Computed values

We ran AM05 on 2H-AlP and found that its V/N is 20.5 Å3/atom. We ran DFT (PBEsol) on Ru2IrNi (space group P3m1, no. 156) and found that its V/N is 12.9 Å3/atom. When antifluorite Li2Se (space group Fm-3m, no. 225) is calculated with DFT (PBEsol), the V/N is 17.5 Å3/atom. In the lab, it shows a volume of 18.05 Å³/atom (diffraction). We ran DFT (PBEsol) on MgO (space group Fm-3m, no. 225) (-2.4% equibiaxial strain in (111)) and found that its V/N is 9.0 Å3/atom. In the lab, unstrained MgO (Fm-3m) shows a volume of 9.35 Å³/atom (300 K, diffraction). When ordered Mg0.5Zn0.5O (space group P-4m2, no. 115) (+0.8% equibiaxial strain in (100)) is calculated with DFT (r2SCAN), the V/N is 11.9 Å3/atom. We ran DFT (PBEsol) on CaPd2P2 (space group I4/mmm, no. 139) and found that its V/N is 16.3 Å3/atom. When diamond (C) (+1.6% equibiaxial strain in (001)) is calculated with GFN1-xTB (tight binding), the V/N is 5.7 Å3/atom. Measurements on unstrained C (Fd-3m) find a volume of 5.67 Å³/atom (283 K, diffraction). We ran PET-OMat-S (machine-learned potential) on zinc-blende SiGe (space group F-43m) (-0.5% biaxial strain in the (001) plane) and found that its V/N is 21.8 Å3/atom. When H-phase Ti2AlC is calculated with DFT (LDA), the V/N is 13.3 Å3/atom. When zinc-blende CdSe (space group F-43m, no. 216) (+0.5% equibiaxial strain in (001)) is calculated with DFT (PBEsol), the V/N is 28.2 Å3/atom. Measurements on unstrained CdSe (P63mc) find a volume of 28.05 Å³/atom (diffraction). We ran rSCAN on L12 ScGa3 (space group Pm-3m, no. 221) and found that its V/N is 16.9 Å3/atom. Measurements on it find a volume of 17.17 Å³/atom (diffraction). When Sc2SeN (space group P4/mmm, no. 123) is calculated with DFT (PBE), the V/N is 16.2 Å3/atom. We ran MACE-MPA-0+D3(BJ) (machine-learned potential) on orthorhombic SiS2 and found that its V/N is 24.2 Å3/atom. Experiment gives it a volume of 24.96 Å³/atom (diffraction). When C15 ZrMo2 is calculated with DFT (PBEsol), the V/N is 17.8 Å3/atom. Measurements on ZrMo2 (Fd-3m) find a volume of 18.36 Å³/atom (diffraction). When rock-salt NaBr (space group Fm-3m) (-1.5% biaxial strain in the (110) plane) is calculated with DFT (LDA), the V/N is 24.2 Å3/atom. Measurements on unstrained NaBr (Fm-3m) find a volume of 26.64 Å³/atom (diffraction). When ordered Cd0.5Hg0.5Se (space group P-4m2, no. 115) is calculated with DFT (PBE), the V/N is 30.6 Å3/atom. When TiTaAl2 (space group P4/mmm, no. 123) is calculated with DFT (r2SCAN), the V/N is 16.3 Å3/atom. We ran PW91 on AlP2 (space group P6/mmm, no. 191) and found that its V/N is 16.2 Å3/atom. When B2AsSb (space group R3m) (at 8 GPa) is calculated with DFT (LDA), the V/N is 14.6 Å3/atom. We ran PBE+D4 on ZnTe (space group F-43m, no. 216) and found that its V/N is 28.2 Å3/atom. Experiment gives it a volume of 28.22 Å³/atom (diffraction). When Ni2In-type Mg2Sn is calculated with DFT (PBEsol), the V/N is 22.4 Å3/atom. Experimentally, Mg2Sn (Fm-3m) has a volume of 25.73 Å³/atom (diffraction). When KO3Br (space group R3m, no. 160) (+2.4% equibiaxial strain in (0001)) is calculated with DFT (PBEsol), the V/N is 17.0 Å3/atom. Experimentally, unstrained KO3Br (R3m) has a volume of 16.95 Å³/atom (diffraction). We ran WC on zinc-blende ZnS and found that its V/N is 19.7 Å3/atom. When ZnS (F-43m) is measured, the volume is 20.51 Å³/atom (diffraction). We ran EDIP (force field) on beta-SiC (+0.8% [110] uniaxial strain) and found that its V/N is 10.4 Å3/atom. As measured, unstrained SiC (F-43m) has a volume of 10.35 Å³/atom (diffraction). When AlBNP (space group P3m1, no. 156) (P = 2 GPa) is calculated with PET-OMat-S+D3(BJ) (machine-learned potential), the V/N is 11.2 Å3/atom. When SiTiC (space group Cmmm, no. 65) is calculated with DFT (PBEsol), the V/N is 11.5 Å3/atom. We ran MACE-MPA-0 (machine-learned potential) on delafossite LaCuO2 and found that its V/N is 18.4 Å3/atom. In experiments on it, the volume is 18.10 Å³/atom (diffraction). When antifluorite Rb2Se (space group Fm-3m, no. 225) (+0.75% equibiaxial strain in (001)) is calculated with DFT (PBEsol), the V/N is 42.1 Å3/atom. As measured, unstrained Rb2Se (Fm-3m) has a volume of 42.97 Å³/atom (diffraction). We ran DFT (PBE) on delafossite AgInO2 (space group R-3m) and found that its V/N is 15.6 Å3/atom. Measurements on it find a volume of 14.63 Å³/atom (diffraction). When Al3BN2P2 (space group P-4m2, no. 115) (+0.8% [001] uniaxial strain) is calculated with DFT (LDA), the V/N is 12.6 Å3/atom. When ordered Zr0.5Ti0.5Si2 (space group F222, no. 22) is calculated with optB88-vdW, the V/N is 15.7 Å3/atom. We ran DFT (PBE) on zinc-blende GaAs and found that its V/N is 23.8 Å3/atom. In the lab, it shows a volume of 22.59 Å³/atom (diffraction).